Calculated properties

TiMnS4 (space group P2/m, No. 10) by BEEF-vdW -> theoretical electronic band gap 0.00 eV
BaAg2GeS4(100) slab (space group I222, No. 23), 10.0 Å slab by HSE06 (remark: doubtful: a label or description may not fit the structure that was computed) -> theoretical electronic band gap 2.17 eV [experiment: bulk BaAg2GeS4 (I-42m): band gap 2.02 eV (powder, UV-Vis-NIR diffuse reflectance)]
Sc2GaF9 (space group P-3m1, No. 164) by DD-r²SCANH -> theoretical electronic band gap 12.83 eV
manganese aluminum (MnAl) (space group P4/mmm, No. 123), (101) slab, 8.5 Å slab by HSE06 -> theoretical electronic band gap 0.00 eV